At the r2SCAN meta-GGA level, cubic Cs3SbO4 (space group P-43m) shows a volume per atom of 28 Å³ per atom.
According to r2SCAN+U, triclinic CoGaF7 (space group P-1) has a volume per atom of 12 Å³ per atom.
In experiments on InVO4 (Cmcm), the volume is 13.53 Å³/atom (diffraction). At the DFT (PBE) level, InVO4 (space group I-4) shows a volume per atom of 24 Å³ per atom.
At the r2SCAN+U level, triclinic CoF4 (space group P1) shows a volume per atom of 15 Å³ per atom.
At the r2SCAN meta-GGA level, rhombohedral Li2GeTeO6 (space group R3) shows a volume per atom of 10 Å³ per atom.
According to r2SCAN+rVV10, rhombohedral Ta9C8S2 (space group R-3m) has a volume per atom of 12 Å³ per atom.
According to r2SCAN meta-GGA, tetragonal NaMn2CuP2 (space group I4mm) has a volume per atom of 20 Å³ per atom.
Experimentally, Cs3VCO8 (Cm) has a volume of 18.91 Å³/atom (296 K, diffraction). At the DFT (PBE) level, monoclinic Cs3VCO8 (space group Cm) shows a volume per atom of 20 Å³ per atom.